[mBEEF] monoclinic BaScAuTe₃ (001) surface (space group P2₁/m), 9.6 Å thick film: electron affinity = 3.93 eV
[r2SCAN meta-GGA] monoclinic K₂IrO₄ (space group C2/m) (remark: doubtful: differences from other cells or methods may come from unequal k-meshes, smearings or other settings): largest spin moment on one atom = 0.410 μB
[DFT (PBEsol)] cubic RuPtP (110) surface (space group F4̄3m), 7.8 Å thick film: surface energy = 1.96 J/m2
[DFT (PBEsol)] orthorhombic HfZr₂ (001) surface (space group Cmcm), 7.6 Å thick film: density of states within about 0.2 eV of the Fermi level = 1.601 states/eV per atom
[BEEF-vdW] tetragonal SrY₂Sn₉ (space group P4/mmm), V_{Sn}[0] (site 3 of 4), 24-atom simulation cell, with respect to the elemental phases (remark: doubtful: it includes the strain energy of another functional's geometry): formation energy = 0.62 eV
[HSE06+D3] tetragonal Ba₃PbO₄ (space group P4mm): computed band gap = 3.13 eV
[HISS] trigonal CsScMnBr₆ (112̄0) surface (space group P312), 13.6 Å thick film: ionization energy = 7.83 eV
[DFT (PBEsol)] hexagonal SrGa₅ (112̄0) surface (space group P6/mmm), 11.4 Å thick film: work function = 3.41 eV
[N12] rhombohedral MnPt₃Sb₈ (space group R3̄), Hᵢ[0], 24-atom simulation cell, with respect to the elemental phases (remark: not the ground state; doubtful: it includes the strain energy of another functional's geometry): formation energy = 0.01 eV
[MEAM (force field)] monoclinic Pt₅Ni₇ (space group C2/m): volume = 12.7 Å³/atom
[r2SCAN+rVV10] orthorhombic Ba₂PbF₆ (001) surface (space group Immm), 6.4 Å thick film: surface energy = 0.62 J/m2
[r2SCAN+D3(BJ)] monoclinic NbSe₂Br₂ (space group C2/m): hole mass (harmonic mean over directions) = 1.670 m_e
[r2SCAN meta-GGA] triclinic RbCdSbBr₅Cl (space group P1): mean electron effective mass = 1.14 m_e
[DFT (PBEsol)] orthorhombic BaAg₂GeS₄ (001) surface (space group I222), 15.9 Å thick film: computed band gap = 0.96 eV; vs measured: BaAg2GeS4 (I-42m): optical gap = 2.02 eV (at room temperature, by diffuse reflectance, on a polycrystalline sample)
[mBEEF] trigonal In₂Ga₆Se₇S (space group P3m1), V_{Se}[0] (site 6 of 7), 48-atom simulation cell, with respect to the elemental phases (remark: doubtful: it includes the strain energy of another functional's geometry): formation energy = 2.90 eV
[PET-OMat-S (machine-learned potential)] Sr4Cu4BiSb3 (space group Imm2): formation energy = -0.64 eV/atom
[r2SCAN meta-GGA] monoclinic Li₃TaO₄ (space group P2/c), V_{Li}[0] (site 4 of 6), 48 atoms per supercell: mean outward shift of the defect site's first shell of neighbours = 0.092 Å, largest shift of a host atom = 0.217 Å
[r2SCAN meta-GGA] hexagonal La2O3 (space group P-3m1), Br substituting for O (4-fold site), 1 in 27: computed widest gap near the Fermi level = 3.822 eV, computed gap between filled and empty levels = 0.000 eV; vs measured: undoped La2O3 (P-3m1): band gap = 5.4 eV (single crystal, optical absorption edge)
[MS-B86bl] tetragonal Sr₂Pd₄SnSb₃ (space group P4̄m2): density of states within about 0.4 eV of the Fermi level = 0.472 states/eV per atom
[AM05] orthorhombic Ga₃AlSb₄ (space group Amm2), Sn_{Sb} (next to 4 Ga), site fraction 1/16 (remark: doubtful: it includes the strain energy of another functional's geometry): substitution energy = 0.67 eV
[rev-vdW-DF2] rhombohedral CaAu₂Al (112̄0) surface (space group R3̄m), 8.9 Å thick film: work function = 4.27 eV
[r2SCAN meta-GGA] Si2CN4 (space group Pc), Mg substituting for Si, 1 in 8: net spin moment of the cell = 2 μB, largest spin moment on one atom = 0.308 μB
[r2SCAN meta-GGA] tetragonal BaMgBiH (100) surface (space group P4/nmm), 9.4 Å thick film: ionization energy = 3.42 eV
[MS-B86bl] hexagonal NbMoAlC (space group P6₃mc), Al_{Nb}[0], 32-atom simulation cell, with respect to the elemental phases (remark: doubtful: it includes the strain energy of another functional's geometry): formation energy = 1.45 eV